DFT results

cubic FeNi3C (Pm-3m) by DFT (r2SCAN) → largest atomic moment 3.42 μB, magnetisation 1.02 T, size of the spin polarisation at Fermi level 68 %, lead of parallel spins over the best other order 11.2 meV per magnetic atom
triclinic PdF2 (P-1) by DFT (r2SCAN) → largest atomic moment 1.30 μB, magnetisation 0.00 T, lead of parallel spins over the best other order -114 meV per magnetic atom
O3-NaCrO2 (R-3m) by r²SCAN+U+rVV10 → largest atomic moment 2.44 μB, magnetisation 0.00 T, lead of parallel spins over the best other order -22 meV per magnetic atom
orthorhombic K2Co3Se4 (Ibam) by DFT (r2SCAN) → largest atomic moment 2.23 μB, magnetisation 0.00 T, lead of parallel spins over the best other order -147.4 meV per magnetic atom
MnFe2O4 (Pmn21) by r²SCAN+U → largest atomic moment 3.97 μB, magnetisation 0.00 T, lead of parallel spins over the best other order -269 meV per magnetic atom [observed: MnFe2O4 (Fd-3m): saturation magnetisation = 0.48 T (polycrystal, 298 K); MnFe2O4 (spinel, Fd-3m): ordered moment = 4.6 μB (for Mn, 4.2 K, tetrahedral A site, neutron diffraction)]
tetragonal Cs2KMnF6 (I4/mmm) by DFT (PBE) → largest atomic moment 3.20 μB, magnetisation 0.24 T, lead of parallel spins over the best other order 0.0 meV per magnetic atom
monoclinic SrMnAs2 (P21/m) by DFT (r2SCAN) → largest atomic moment 3.91 μB, magnetisation 0.00 T, size of the spin polarisation at Fermi level 0.0 %, lead of parallel spins over the best other order -477 meV per magnetic atom
monoclinic Li2Fe3RuO8 (C2/m) by r²SCAN+U → largest atomic moment 3.87 μB, magnetisation 0.16 T, lead of parallel spins over the best other order -85 meV per magnetic atom
triclinic CuCoP2O7 (P1) by r²SCAN+U → largest atomic moment 2.57 μB, magnetisation 0.00 T, lead of parallel spins over the best other order -11 meV per magnetic atom
tetragonal Lu2MnAu2 (P4/mbm) by DFT (r2SCAN) → largest atomic moment 4.39 μB, magnetisation 0.00 T, size of the spin polarisation at Fermi level 0.0 %, lead of parallel spins over the best other order -71.9 meV per magnetic atom
Fe3VO6 (R-3) by r²SCAN+U → largest atomic moment 3.89 μB, magnetisation 0.34 T, lead of parallel spins over the best other order -218 meV per magnetic atom
tetragonal Li4Mn2P2S (P4/nmm) by DFT (r2SCAN) → largest atomic moment 3.82 μB, magnetisation 0.00 T, lead of parallel spins over the best other order -550 meV per magnetic atom
hexagonal Cs5Cr2Nb3S10 (P-6m2) by r²SCAN+rVV10 (remark: the magnetic order is undecided) → largest atomic moment 2.80 μB, magnetisation 0.16 T, size of the spin polarisation at Fermi level 52 %, lead of parallel spins over the best other order 0.0 meV per magnetic atom
triclinic Y4NiMn3O12 (P-1) by r²SCAN+U → largest atomic moment 3.34 μB, magnetisation 0.68 T, lead of parallel spins over the best other order 9 meV per magnetic atom
FeVO4-II by PBE+U → largest atomic moment 3.89 μB, magnetisation 0.00 T, lead of parallel spins over the best other order -41 meV per magnetic atom [observed: FeVO4 (P-1): ordered moment = 4.51 μB (for Fe, the largest of three sites, along the ellipse's major axis, at 2 K, by neutron diffraction)]
cubic Sc6Fe14Co8Al (Fm-3m) by DFT (r2SCAN) → largest atomic moment 2.86 μB, magnetisation 1.31 T, size of the spin polarisation at Fermi level 24 %, lead of parallel spins over the best other order 102 meV per magnetic atom
FeCl2·2H2O (C2/m) by r²SCAN+rVV10 → largest atomic moment 3.38 μB, magnetisation 0.00 T, lead of parallel spins over the best other order -4 meV per magnetic atom [observed: saturation moment per atom = 0.4722 μB (in a saturating field, 4 K, static-field magnetization)]
Ag3F8 (P-1) by hybrid DFT (HSE06) → largest atomic moment 0.62 μB, magnetisation 0.06 T, lead of parallel spins over the best other order 0.0 meV per magnetic atom
monoclinic La2NiMnO6 (P21/c) by B3LYP → largest atomic moment 2.67 μB, magnetisation 0.48 T, lead of parallel spins over the best other order 21 meV per magnetic atom [observed: saturation moment per atom = 0.424 μB (polycrystal, magnetisation at 5 K and 5 T); La2NiMnO6 (double perovskite): ordered moment = 3 μB (ceramic, for Mn, neutron diffraction)]
orthorhombic Co2TeS (Pmmn) by r²SCAN+rVV10 → largest atomic moment 1.60 μB, magnetisation 0.00 T, size of the spin polarisation at Fermi level 0.0 %, lead of parallel spins over the best other order -8.2 meV per magnetic atom
CaMn7O12 (Im-3) by r²SCAN+U → largest atomic moment 3.45 μB, magnetisation 1.56 T, size of the spin polarisation at Fermi level 100 %, lead of parallel spins over the best other order 45 meV per magnetic atom
triclinic K10Cu3O7 (P1) by DFT (r2SCAN) → largest atomic moment 0.52 μB, magnetisation 0.03 T, lead of parallel spins over the best other order 0.0 meV per magnetic atom
trigonal MnFeGaGe2 (P3m1) by DFT (r2SCAN) → largest atomic moment 3.01 μB, magnetisation 0.00 T, size of the spin polarisation at Fermi level 0.0 %, lead of parallel spins over the best other order -65 meV per magnetic atom
TiVCl6 (R-3) by DFT (PBE) → largest atomic moment 2.06 μB, magnetisation 0.19 T, size of the spin polarisation at Fermi level 100 %, lead of parallel spins over the best other order 38 meV per magnetic atom
orthorhombic ZrMnFe3P2 (Pmn21) by DFT (r2SCAN) → largest atomic moment 2.86 μB, magnetisation 0.00 T, size of the spin polarisation at Fermi level 0.0 %, lead of parallel spins over the best other order -13.8 meV per magnetic atom
Sr2CuFeO6 (Fm-3m) by r²SCAN+rVV10 → largest atomic moment 2.56 μB, magnetisation 0.00 T, size of the spin polarisation at Fermi level 0.0 %, lead of parallel spins over the best other order -4.6 meV per magnetic atom
Rb2BaCrI6 (P21/c) by r²SCAN+rVV10 (remark: the magnetic order is undecided) → largest atomic moment 3.71 μB, magnetisation 0.11 T, lead of parallel spins over the best other order 0.0 meV per magnetic atom
orthorhombic KPdReO5 (Imma) by DFT (r2SCAN) → largest atomic moment 0.14 μB, magnetisation 0.02 T, size of the spin polarisation at Fermi level 7 %
rhombohedral LuMnNi3Rh (R3m) by DFT (r2SCAN) → largest atomic moment 4.17 μB, magnetisation 0.85 T, size of the spin polarisation at Fermi level 40 %, lead of parallel spins over the best other order 18 meV per magnetic atom
hexagonal Co4NiCu (P-6) by DFT (r2SCAN) → largest atomic moment 1.99 μB, magnetisation 1.45 T, size of the spin polarisation at Fermi level 58 %, lead of parallel spins over the best other order 120 meV per magnetic atom
hexagonal Mn3Pd3P2 (P-62m) by DFT (r2SCAN) → largest atomic moment 3.93 μB, magnetisation 1.22 T, size of the spin polarisation at Fermi level 14 %, lead of parallel spins over the best other order 28 meV per magnetic atom
TiNbCl8 (C2) by r²SCAN+rVV10 → largest atomic moment 0.38 μB, magnetisation 0.00 T, lead of parallel spins over the best other order -9.4 meV per magnetic atom